Simulation summary

1. lead titanium oxide (PbTiO4) (space group P2/c): G0W0@r²SCAN calculated QP gap at the G0W0 level 2.90 eV
2. Be9Te6Se2Br2 (space group Pmm2): G0W0@r²SCAN calculated QP gap at the G0W0 level 3.24 eV
3. Bi2TlO4Cl (space group P4/mmm): G0W0@r²SCAN calculated QP gap at the G0W0 level 2.41 eV
4. Zr3PbSi4O16 (space group Cm): G0W0@r²SCAN calculated QP gap at the G0W0 level 4.15 eV
5. LiInO2 (lithium indate) (space group Pna2_1): G0W0@r²SCAN calculated QP gap at the G0W0 level 3.80 eV; vs experiment: LiInO2 (I41/amd): optical gap = 4.0 eV (from a Tauc plot, at an unstated temperature, by diffuse reflectance, on a powder)
6. SnAs2O7 (space group C2/c): G0W0@r²SCAN calculated QP gap at the G0W0 level 5.81 eV
7. niobium molybdenum oxide (Nb2Mo2O11) (space group C2/m): G0W0@r²SCAN calculated QP gap at the G0W0 level 3.70 eV
8. LaPbO2Br (space group Cmcm): G0W0@r²SCAN calculated QP gap at the G0W0 level 4.38 eV
9. low-temperature monoclinic bismuth orthophosphate: G0W0@r²SCAN calculated QP gap at the G0W0 level 6.06 eV; vs experiment: optical gap = 3.8 eV (from a Tauc plot for an indirect gap, at an unstated temperature, by diffuse reflectance, on a powder)
10. Rb2B9C2N7 (space group Amm2), against: water: G0W0@r²SCAN calculated QP gap at the G0W0 level 2.72 eV
11. In2TeO6 (indium tellurate) (space group P321): G0W0@r²SCAN calculated QP gap at the G0W0 level 3.70 eV
12. magnesium tin iodide (MgSnI4) (space group P-3m1): G0W0@r²SCAN calculated QP gap at the G0W0 level 3.14 eV
13. NbO2Br (niobium dioxide bromide) (space group Pnma): G0W0@r²SCAN calculated QP gap at the G0W0 level 3.45 eV
14. indium gallium sulfide (InGaS3) (space group P-3m1): G0W0@r²SCAN calculated QP gap at the G0W0 level 1.99 eV; vs experiment: InGaS3 (P61): band gap = 2.73 eV (imaging spectroscopic ellipsometry)
15. ReO3Br (space group Pmn2_1): G0W0@r²SCAN calculated QP gap at the G0W0 level 3.09 eV
16. Zn3WCl12 (space group P-31m): G0W0@r²SCAN calculated QP gap at the G0W0 level 3.47 eV
17. ZnAl2Se4 (space group I-4): G0W0@r²SCAN calculated QP gap at the G0W0 level 3.97 eV; vs experiment: band gap = 3.68 eV (single crystal, 10 K, direct, from A exciton series limit, E||c, excitonic reflection spectra)